First-principles data

Q: What does WC give for ScNbO4 in #65?
A: The calculated direct gap Eg,dir is 2.186 eV.
Experiment gives ScNbO4 (monoclinic wolframite-type, P2/c) a band gap of 4.8 eV (powder, UV-vis diffuse reflectance).

Task: estimate the PET-OMat-S+D3(BJ) (machine-learned potential) result for BaSr2PAs in #99.
Answer: min. optical phonon freq. at Γ (imag. as negative) 15.16 cm⁻¹

Q: What does PBE give for La3Ti2AlO9 in #164 ([0001]–[11-20] shear strain: +1.5%)?
A: The calculated band-gap energy is 0.00 eV.

Task: estimate the PBE0 result for TiHf2SiO8 in #6.
Answer: calculated band-gap energy 4.34 eV

Q: What does HSE06@PBE give for SnCSi2O8 in #44?
A: The calculated direct gap Eg,dir is 4.341 eV.

Task: estimate the PET-OMAD-S (machine-learned potential) result for NiCdO4 in #74.
Answer: polycrystalline shear modulus in the Voigt-Reuss-Hill approximation 20.15 GPa and VRH-averaged elastic modulus E 51.99 GPa

Task: estimate the PET-OMAD-S (machine-learned potential) result for LiMg2Pd in #225.
Answer: volume 16.4 A^3/atom

Q: What does HSE06@PBE give for ilmenite CdSnO3 in R-3 (-1% biaxial strain in the (0001) plane)?
A: The calculated direct gap Eg,dir is 2.812 eV.
As measured, unstrained CdSnO3 (ilmenite, R-3) has a band gap of 3.07 eV.

Q: What does PBEsol give for CoSO4 in #63 (FM state)?
A: The magnetic moment per atom is 0.50 μ_B/atom.

Q: What does PBEsol+D3(BJ)-ATM give for Al3P2As in #156 (remark: without LO-TO splitting)?
A: The highest optical phonon frequency at Γ is 445 cm⁻¹.

Task: estimate the PET-OMAD-S (machine-learned potential) result for LuLaRu6Si4 in #191 ((0001) in-plane biaxial strain of -3%).
Answer: volume 15.5 A^3/atom

Task: estimate the PBE result for EuIn2SiGe in #107.
Answer: maximum local spin moment 7.018 Bohr magnetons

Task: estimate the r2SCAN result for ordered CdGeS1.5Te0.5 in #47.
Answer: density 5.592 g cm⁻³, average nearest-neighbor distance ⟨dNN⟩ 2.746 Å, unit cell dimension a 3.948 Å, unit-cell parameter b 5.645 Å, lattice constant c 7.912 Å and avg. NN distance at the Ge site (6 neighbors) 2.804 Å

Task: estimate the PBE result for Ga7P6As in #160.
Answer: volume 21.3 A^3/atom

Task: estimate the LDA result for a sheet of GeSb2Se4 (-2% uniaxial strain in its plane, at right angles to a shortest lattice vector).
Answer: strain energy per atom 2.475 meV/atom and in-plane uniaxial stress (+ tensile, − compressive) -2.085 N/m

Task: estimate the B3PW91 result for chalcopyrite CdSnP2 in #122.
Answer: calculated band-gap energy 1.55 eV
Experiment gives it a band gap of 1.17 eV (chalcopyrite, direct, lowest interband transition A).

Task: estimate the PBE+D3(BJ) result for ordered W0.5Mo0.5S0.75Se1.25 in #156.
Answer: ΔEf -0.75 eV per atom

Q: What does PET-OMat-S (machine-learned potential) give for MgSnN2 in #187?
A: The ΔEf is -0.24 eV per atom.

Q: What does PET-OMAD-S (machine-learned potential) give for ordered PbTe0.5Se0.5 in #26 (remark: doubtful: it includes the strain energy of another functional's geometry)?
A: The ΔEf is -0.40 eV per atom.

Task: estimate the PBE result for post-perovskite Ga2O3.
Answer: total energy with respect to the C2/m structure 284.1 meV/atom

Q: What does MACE-MPA-0 (machine-learned potential) give for In4B2As3Sb3 in #5?
A: The polycrystalline shear modulus in the Voigt-Reuss-Hill approximation is 18.95 GPa, the VRH-averaged elastic modulus E is 50.78 GPa, the νH is 0.340, the Vickers hardness predicted by an empirical model is 2.861 GPa, the polycrystalline P-wave velocity is 3.704 km/s and the polycrystalline transverse sound velocity is 1.824 km/s.

Task: estimate the rSCAN result for CuAu-ordered GaAs0.5P0.5 in #115 ((001) in-plane biaxial strain of +2%).
Answer: volume 22.2 A^3/atom

Task: estimate the LDA result for ScVMnCo in P4mm (remark: doubtful).
Answer: mean density of states in a window of roughly ±0.2 eV centred on EF 0.455 states/eV per atom

Q: What does PBEsol give for PbF2 in #19 (at the lattice parameters of SnF2)?
A: The average nearest-neighbor distance ⟨dNN⟩ is 2.327 Å and the avg. NN distance at the Pb site (4 neighbors) is 2.358 Å.